{"formula": "As1 C2 Hf4 S1", "sg": "P-6m2", "case": "-0.5% [0001] uniaxial strain", "xc": "r2SCAN", "DOS within ~0.2 eV of EF [states/eV per atom]": 0.330, "elastic strain energy [meV atom⁻¹]": 0.289, "uniaxial stress (tension positive) [GPa]": -1.401}
{"formula": "S2 Se4 Ta2 W1", "sg": "P3m1", "xc": "OFR2", "reflectivity at 589 nm [%]": 31.21, "589 nm refractive index": 3.471, "k at 589 nm": 0.442, "193 nm refractive index": 2.027, "k at 193 nm": 2.193}
{"formula": "Hg2 Mg1 S3", "sg": "Cc", "xc": "HSE06", "theoretical Eg [eV]": 1.62}
{"formula": "Ba1 Cr1 S2", "sg": "P4/nmm", "case": "udud magnetic order", "xc": "AM05", "largest local spin magnetic moment μ_spin [μ_B]": 3.057, "energy relative to the ferromagnetically initialized state [meV per Cr atom]": -9.702}
{"formula": "Ga1 N7 Sc5 Y1", "sg": "R3m", "xc": "r2SCAN", "ρ_calc [g/cm3]": 4.918, "average nearest-neighbor distance ⟨dNN⟩ [angstrom]": 2.250, "a [angstrom]": 3.213, "lattice constant c [angstrom]": 54.53, "average Y-site bond length (6 nearest neighbors) [angstrom]": 2.351}
{"formula": "C1 F1 N1", "sg": "I4mm", "case": "at a pressure of 4 GPa", "xc": "rVV10", "volume [Å³ per atom]": 12.8}
{"formula": "Pb4 S2 Se3 Sn1", "sg": "R-3m", "xc": "CHGNet 0.3.0 (machine-learned potential)", "volume [Å³ per atom]": 28.4}
{"formula": "Fe4 Hg1 Ta1", "sg": "F-43m", "case": "in the TaFe4Zn lattice", "xc": "SOGGA11", "magnetic moment per atom [μ_B/atom]": 0.98}
{"formula": "As1 La1 Pd1", "sg": "P-6m2", "xc": "PET-MAD-S 1.6 (machine-learned potential)", "lowest ω_opt(Γ) (< 0 if imaginary) [cm^-1]": 66.93}
{"formula": "Ga3 O14 Si2 Ta1 Zn3", "sg": "P321", "xc": "PBEsol", "effective mass of electrons [m₀]": 0.33}
{"formula": "hydrogen bromide phase III", "sg": "Cmc2_1", "case": "+1.2% (001) biaxial strain", "xc": "LDA", "theoretical Eg [eV]": 4.27}
{"formula": "CTe2", "sg": "Pbcn", "case": "+1.6% biaxial strain in the (001) plane, other dimensions held", "xc": "LDA", "effective mass of electrons [m₀]": 0.72}
{"formula": "Y3Cd2Al7", "sg": "R-3m", "xc": "PET-MAD-S 1.6 (machine-learned potential)", "remark": "without LO-TO splitting", "top zone-centre optical mode [cm^-1]": 369}
{"formula": "B1 Ga3 P4", "sg": "P-4m2", "case": "P-4m2 atomic arrangement", "xc": "PET-OMAD-S (machine-learned potential)", "volume [Å³ per atom]": 17.7}
{"formula": "N8 Si5 Sn1", "sg": "I-4", "xc": "HSE06", "theoretical Eg [eV]": 4.76}
{"formula": "Mn1 Pb3 Ru4", "sg": "I4/mmm", "case": "(001) biaxial strain, ε∥ = +1.6%, ε⊥ = 0", "xc": "HISS", "magnetic moment per atom [μ_B/atom]": 0.00}
{"formula": "Hf1 In5 Rh1", "sg": "P4/mmm", "xc": "PBEsol", "enthalpy of formation [eV/atom]": -0.23}
{"formula": "Hg1 S1 Se1 Zn1", "sg": "P3m1", "xc": "Stillinger-Weber (force field)", "lowest ω_opt(Γ) (< 0 if imaginary) [cm^-1]": 68.92}
{"formula": "Ba3 Ca1 S4", "sg": "P4/mmm", "xc": "TASK", "theoretical Eg [eV]": 3.50}
{"formula": "As3 W1 Y1", "sg": "P2_1/m", "xc": "WC", "volume [Å³ per atom]": 29.4}
{"formula": "Bi1 O6 P1 Sr2", "sg": "Cmc2_1", "case": "in the Ca2BiPO6 lattice", "xc": "HSE06", "theoretical direct band gap [eV]": 4.526}
{"formula": "In4 Rh3", "sg": "R-3m", "xc": "HSE06", "theoretical Eg [eV]": 0.00}
{"formula": "Pb2 S4 Sn1 Zn1", "sg": "P4/mmm", "xc": "PBEsol", "enthalpy of formation [eV/atom]": -0.43}
{"formula": "C20H17N3O3", "sg": "P1", "case": "at a pressure of 2 GPa", "expt.": "C20H17N3O3 (P1) at ambient pressure: volume = 10.45 Å³/atom (293 K, diffraction)", "xc": "r2SCAN+D3(BJ)", "volume [Å³ per atom]": 8.5}